DFT results

CsCl-type LiHg | PET-OMAD-S (machine-learned potential) | K<sub>0</sub>: 38 GPa
HfZr3N4 in P-6m2 | PET-OMAD-S (machine-learned potential) | K<sub>0</sub>: 230 GPa
fluorite CdF2 in Fm-3m, on the lattice of HgF2 | PBEsol | K<sub>0</sub>: 70 GPa [observed: unstrained CdF2 (Fm-3m): bulk modulus 105.4 GPa (adiabatic)]
AlWCN in P3m1 | PET-MAD-S 1.6 (machine-learned potential) | K<sub>0</sub>: 230 GPa
cubic Cu3 Pt1 in #221 | PBEsol | K<sub>0</sub>: 197 GPa
rock-salt ScSe in Fm-3m | PBEsol | K<sub>0</sub>: 92 GPa
CsCl-type CoAl | r2SCAN | K<sub>0</sub>: 198 GPa [observed: bulk modulus 162 GPa (CsCl type)]
diamond cubic Si in #227 | LDA | K<sub>0</sub>: 97 GPa [observed: bulk modulus 98.8 GPa (300 K)]
trigonal B1 Ga2 P3 in #156 | PET-OMAD-S (machine-learned potential) | K<sub>0</sub>: 98 GPa
cubic ordered In<sub>0.25</sub>Al<sub>0.75</sub>Sb in #215 | PBEsol | K<sub>0</sub>: 51 GPa
tetragonal Cu1 Ir1 Pt1 Ru1 in #99 | PBEsol | K<sub>0</sub>: 280 GPa
Nowotny–Juza LiZnP, under an applied pressure of 3 GPa | PBEsol | K<sub>0</sub>: 83 GPa
AlGaP2 in P-4m2 | PET-OMAD-S (machine-learned potential) | K<sub>0</sub>: 81 GPa
cubic Mo1 Rh1 Ta1 W1 in #216 | MACE-MPA-0 (machine-learned potential) | K<sub>0</sub>: 291 GPa
TiNiGe half-Heusler | PBEsol | K<sub>0</sub>: 160 GPa
delafossite CuAlO2 in R-3m | PET-OMAD-S (machine-learned potential) | K<sub>0</sub>: 180 GPa [observed: bulk modulus 200 GPa (high-pressure X-ray diffraction)]
zinc-blende GaAs, (001) biaxial strain, ε = +3% | PBEsol | K<sub>0</sub>: 60 GPa [observed: unstrained GaAs (zincblende, F-43m): bulk modulus 74.8 GPa]
MgAgAs-type LuAuSn | PBEsol | K<sub>0</sub>: 96 GPa
half-Heusler TiNiSi | PBEsol | K<sub>0</sub>: 171 GPa
tetragonal Cu1 Pt1 in #123 | PET-OMAD-S (machine-learned potential) | K<sub>0</sub>: 198 GPa
GeSi3 in P3m1 | PBEsol | K<sub>0</sub>: 87 GPa
tetragonal Mo1 N1 Ti1 in #119 | PBEsol | K<sub>0</sub>: 238 GPa
cubic Ba3 Cd1 O4 in #221 | PBE+D3 | K<sub>0</sub>: 72 GPa
ε-FeSi | PBEsol | K<sub>0</sub>: 240 GPa [observed: bulk modulus 173 GPa (B20, ultrasonic spectroscopy)]
rock-salt MgS, shear strain of +1.5% between the [110] and [001] directions | PBEsol | K<sub>0</sub>: 78 GPa [observed: unstrained MgS (Fm-3m): bulk modulus 78.9 GPa]
cubic Al3 Rh1 in #221 | PBEsol | K<sub>0</sub>: 147 GPa
rhombohedral ordered AlP<sub>0.5</sub>As<sub>0.5</sub> in #166 | PET-OMat-S (machine-learned potential) | K<sub>0</sub>: 96 GPa
cubic N4 Ti3 Y1 in #221 | PET-OMAD-S (machine-learned potential) | K<sub>0</sub>: 246 GPa
NiAs-type NiTe in P63/mmc | PBEsol | K<sub>0</sub>: 119 GPa [observed: bulk modulus 103 GPa]
SrCaFe4As4 in Cmmm | LDA | K<sub>0</sub>: 96 GPa
trigonal Al1 Cu1 Ir2 in #156 | PBEsol | K<sub>0</sub>: 240 GPa
tetragonal Al2 Co1 Ru1 in #123 | PBEsol | K<sub>0</sub>: 204 GPa